Computed values

Measurements on WB2 (P6/mmm) find a volume of 8.03 Å³/atom (diffraction). Within r2SCAN, orthorhombic tungsten diboride (Pnma) is found to have a cell volume per atom of 9.3 A^3/atom. Within r2SCAN, PdSnGe (P3m1) is found to have a cell volume per atom of 21.2 A^3/atom. Within r2SCAN, trigonal LiSr2HgSnBi (P3m1) is found to have a cell volume per atom of 30.1 A^3/atom. orthorhombic Y2MgPdO5 (Pca2_1) was studied in r2SCAN, where its cell volume per atom equals 12.6 A^3/atom. tetragonal ZnMn4S5 (I-4m2) was studied in r2SCAN, where its cell volume per atom equals 20.9 A^3/atom. monoclinic Ni2Cr2Se5 (C2/m) was studied in r2SCAN+rVV10, where its cell volume per atom equals 18.5 A^3/atom. Within r2SCAN, monoclinic La2PtGe2 (C2/m) is found to have a cell volume per atom of 24.7 A^3/atom. Cu3Te2 (P21/m) (no spin) was studied in r2SCAN+rVV10, where its cell volume per atom equals 20.6 A^3/atom. tetragonal Ta3Be12C10 (P4/mmm) was studied in r2SCAN, where its cell volume per atom equals 7.9 A^3/atom. Within r2SCAN, monoclinic LaGaWO6 (P2_1/c) is found to have a cell volume per atom of 12.3 A^3/atom. monoclinic Bi2TaO5 (P2_1/c) was studied in r2SCAN+rVV10, where its cell volume per atom equals 14.7 A^3/atom. Within r2SCAN, NbMn3Al9 (P63/mmc) is found to have a cell volume per atom of 15.3 A^3/atom. tetragonal SmScFe2Si2 (P4/nmm) was studied in r2SCAN, where its cell volume per atom equals 17.5 A^3/atom. Within r2SCAN+rVV10, BaIr(PO4)2 (C2/m) is found to have a cell volume per atom of 13.4 A^3/atom. Mn2AuAl (Fm-3m) was studied in r2SCAN, where its cell volume per atom equals 15.4 A^3/atom. MgCoSnS3 (Pnma) was studied in r2SCAN, where its cell volume per atom equals 22.4 A^3/atom. monoclinic Ga3WN5 (P2_1) was studied in r2SCAN, where its cell volume per atom equals 13.0 A^3/atom. Within r2SCAN, tetragonal Mn2Pd (I4/mmm) is found to have a cell volume per atom of 14.9 A^3/atom. In the lab, Cs(O2)2Cl (F-43m) shows a volume of 21.01 Å³/atom (diffraction). Within r2SCAN, monoclinic Cs(O2)2Cl (Cm) is found to have a cell volume per atom of 22.9 A^3/atom. cubic TiW2Ni (F-43m) was studied in r2SCAN, where its cell volume per atom equals 14.7 A^3/atom. Within r2SCAN, monoclinic Y2MgSnO6 (P2_1/c) is found to have a cell volume per atom of 11.9 A^3/atom. Within r2SCAN, hexagonal CrIrGa (P-62m) is found to have a cell volume per atom of 14.2 A^3/atom. Within r2SCAN, Ag2HfTiO5 (P1) is found to have a cell volume per atom of 13.6 A^3/atom. Within r2SCAN+rVV10, monoclinic BiZn2RhO5 (Cm) is found to have a cell volume per atom of 12.0 A^3/atom.